How well do first-principles methods describe CuFeOS (P4/nmm)?

Lattice constant c
- measured: 8.645 Å (296 K, diffraction)
- calculated, rev-vdW-DF2: 7.579 Å

Volume
- measured: 15.78 Å³/atom (296 K, diffraction)
- calculated, rev-vdW-DF2: 13.93 Å³/atom

Lattice constant a
- measured: 3.822 Å (296 K, diffraction)
- calculated, rev-vdW-DF2: 3.835 Å